VMo2S5Se in P3m1, No. 156 by r²SCAN -> net magnetic moment 0.1 μB per atom
HfAlS in P4/nmm, No. 129 by rev-vdW-DF2 -> formation energy -1.1 eV per atom
ZnCdAs2O7 in Cc, No. 9 by MS-PBEl (remark: doubtful: it includes the strain energy of another functional's geometry) -> formation energy -1.2 eV per atom
Zn3InAlS6 in R3m, No. 160 by r2SCAN+D3(BJ) -> lattice constant a 3.744 Å, lattice constant c 54.47 Å, density 3.994 g/cm³, mean distance to the nearest neighbour 2.332 Å
CuScSe2 in I-42d, No. 122 by GGA-PBEsol -> volume 24 Å³ per atom
V2Ni5Pd in I4/mmm, No. 139 by GGA-PBEsol -> bulk modulus 228 GPa
La2Ru4ZnSn3 in P-4m2, No. 115 by MS1 (remark: doubtful: it includes the strain energy of another functional's geometry) -> formation energy -0.3 eV per atom
kotulskite (PdTe) in P63/mmc, +0.5% biaxial strain in the (0001) plane by HSE06 (remark: without LO-TO splitting) -> highest zone-center phonon frequency 184 cm⁻¹
LaRh2Si2N in I4/mmm, No. 139, +4.5% biaxial strain in the (100) plane, other dimensions held by HISS -> computed band gap 0.0 eV
Rh3Al in I4/mmm, No. 139 by r²SCAN -> resistivity at 300 K 37 μΩ cm
delafossite AgInO2 in R-3m, -1% uniaxial strain along [11-20] by r²SCAN (remark: without LO-TO splitting) -> highest zone-center phonon frequency 613 cm⁻¹ [expt.: unstrained AgInO2 (3-layer polytype, R-3m): highest zone-centre phonon = 614 cm⁻¹ (powder, Raman)]
CaZnSiTe4 in I-4 by SevenNet-0 (machine-learned potential) -> formation energy -0.5 eV per atom
MgBePb2As4 in I-4 by HISS -> computed smallest direct gap 0.701 eV, hole mass (harmonic mean over directions) 0.133 m_e
BaSrZn2 in P4/mmm, No. 123 by PBEsol+D3(BJ) (remark: doubtful: it includes the strain energy of another functional's geometry) -> formation energy -0.1 eV per atom
MnIrCoSi in F-43m, No. 216, at 12 GPa by GGA-PBEsol -> density of states within about 0.2 eV of the Fermi level 0.269 states/eV per atom, mean Fermi velocity 5.488 10⁵ m/s, spin polarisation near the Fermi level 81.14 %, largest spin moment on one atom 3.206 μB
Cs2KAc3Te6 in C2/m, No. 12 by r²SCAN -> mean distance from Cs to its 6 nearest neighbours 3.823 Å, mean distance from K to its 6 nearest neighbours 3.777 Å
Mg6In2C in P4/mmm, No. 123 by GGA-PBEsol (remark: doubtful: the average over energy may be far from the value at the Fermi level itself, and can even change the other way) -> density of states within about 0.2 eV of the Fermi level 0.364 states/eV per atom
Zn2PbO4 in Cmmm by optB88-vdW -> volume 13 Å³ per atom
Fe2Al in P-3m1, No. 164 by HSEsol -> net magnetic moment 1.7 μB per atom
Rb2NaAgTiTe4 in C222 by MACE-MPA-0+D3(BJ) (machine-learned potential) -> bulk modulus 17 GPa
ScGaAl2N4 in Pmm2, No. 25, +1.5% biaxial strain in the (001) plane by PET-OMat-S (machine-learned potential) -> energy relative to the unstrained cell 3.252 meV/atom, mean in-plane stress, positive in tension 2.865 GPa
Sc2Au2CuZnAl2 in P-4m2, No. 115 by GAM -> formation energy -0.4 eV per atom
InB3N4 in P-43m, at 6 GPa by r²SCAN -> volume 8 Å³ per atom
PbSnSSe in R3m, No. 160, +1.6% uniaxial strain along [1-100] by r²SCAN -> volume 27 Å³ per atom
BaMgAu in P4/nmm, No. 129 by optB86b-vdW -> formation energy -0.6 eV per atom
CaWO4 in P2/c, No. 13, +1.6% biaxial strain in the (100) plane, other dimensions held by PET-MAD-S 1.6 (machine-learned potential) -> energy relative to the unstrained cell 4.549 meV/atom, mean in-plane stress, positive in tension 3.503 GPa
LaHfGe in P4/nmm by r²SCAN -> formation energy -0.7 eV per atom
Mg2CdZnTe4 in I-4, No. 82 by HSE06 -> computed band gap 2.5 eV
CaAuSb in Amm2 by GGA-PBEsol -> volume 25 Å³ per atom [expt.: CaAuSb (P63/mmc): volume = 23.85 Å³/atom (diffraction)]
cotunnite HfO2 in Pnma, No. 62, +2.4% biaxial strain in the (001) plane by LDA -> volume 10 Å³ per atom [expt.: unstrained HfO2 (P21/c): volume = 11.53 Å³/atom (diffraction)]
CsVS2 in C2/c, No. 15, on the lattice of CsVSe2 by HSE06 -> net magnetic moment 0.5 μB per atom
CaMgGe in Pnma, No. 62 by r²SCAN (remark: without LO-TO splitting) -> highest zone-center phonon frequency 274 cm⁻¹